{"compound": "TlPbI3", "space_group": "Cmcm", "method": "PBEsol", "volume [Å³ per atom]": 40, "experiment": "volume 40.81 Å³/atom (diffraction)"}